First-principles data

formula & space group & case & experimental value & theory & volume [Å³/atom] \\
\hline
monoclinic ordered MoS$_{0.25}$Se$_{1.75}$ & Cm & +1.6% [010] uniaxial strain & - & PBE+D3(BJ) & 19.6 \\
NiAs-type MoN & P63/mmc & +2.25% biaxial strain in the (0001) plane & unstrained MoN (P63mc): volume = 10.01 Å³/atom (diffraction) & PET-OMat-S (machine-learned potential) & 10.4 \\
zinc-blende InP & F$\bar{4}$3m & - & volume = 25.03 Å³/atom (diffraction) & PBE+D3(BJ) & 25.7 \\
PbZnI4 & P3m1 & +1.2% biaxial strain in the (0001) plane & - & PBE+D3(BJ) & 36.6 \\
tetragonal ordered Sn$_{0.2}$Si$_{0.3}$Ge$_{0.5}$ & I$\bar{4}$m2 & -0.8% [110] uniaxial strain & - & GFN1-xTB (tight binding) & 24.8 \\
orthorhombic ordered W$_{0.25}$Mo$_{0.75}$S$_2$ & Pmm2 & biaxial ε$_∥$ = -2.4%, (010) plane & - & PET-OMat-S+D3(BJ) (machine-learned potential) & 16.9 \\
cubic Zr$_4$CN$_3$ & Pm$\bar{3}$m & biaxial ε$_∥$ = -1.2%, (001) plane & - & DFT (PBEsol) & 11.8 \\
monoclinic ordered MgS$_{0.8}$Se$_{0.2}$ & Cm & - & - & DFT (r2SCAN) & 23.3 \\
orthorhombic ordered Si$_{0.5}$Ge$_{0.5}$ & Pmm2 & - & - & DFT (r2SCAN) & 21.4 \\
cubic HfSrO$_3$ & - & 4 GPa & - & rSCAN & 13.5 \\
SrVBi2 & I4/mmm & - & - & PET-OMat-S (machine-learned potential) & 30.5 \\
monoclinic In$_3$PAsSb & Cm & - & - & RPBE+D3 & 30.3 \\
cubic CsO4Cl & F-43m & - & volume = 21.01 Å³/atom (diffraction) & DFT (PBE) & 22.0 \\
tetragonal Co$_9$NbTa$_2$ & P4/mmm & - & - & DFT (PBEsol) & 11.6 \\
anatase-type SnO2 & I41/amd & - & SnO2 (P42/mnm): volume = 11.92 Å³/atom (diffraction) & rigid-ion Morse (force field) & 13.2 \\
hexagonal B$_2$NAs & P$\bar{6}$m2 & - & - & DFT (LDA) & 12.9 \\
tetragonal ordered Sn$_{0.5}$Ge$_{0.5}$ & I$\bar{4}$m2 & - & - & DFT (PBE) & 23.8 \\
cubic perovskite cesium cadmium fluoride & Pm$\bar{3}$m, cubic & +2% isotropic strain within the (001) plane & - & DFT (r2SCAN) & 18.6 \\
trigonal ordered CdCl$_{1.5}$Br$_{0.5}$ & P3m1 & - & - & PET-MAD-S 1.6+D3(BJ) (machine-learned potential) & 25.6 \\
monoclinic SnSi$_3$C$_2$Ge$_2$ & Pm & 10 GPa & - & DFT (r2SCAN) & 14.5 \\
hexagonal SnCuLi & P6$_3$/mmc & - & - & MACE-MPA-0 (machine-learned potential) & 17.2 \\
GeBiSbTe₄ & I4̄m2, #119 & - & - & DFT (PBEsol) & 31.5 \\
tetragonal Zr$_3$SrBa$_2$O$_9$ & P4/mmm & - & - & MACE-MPA-0 (machine-learned potential) & 15.2 \\
rhombohedral FeBiO$_3$ & R3c & biaxial ε$_∥$ = +0.5%, (0001) plane & unstrained FeBiO3 (R3c): volume = 12.48 Å³/atom (diffraction) & DFT (PBE) & 12.9 \\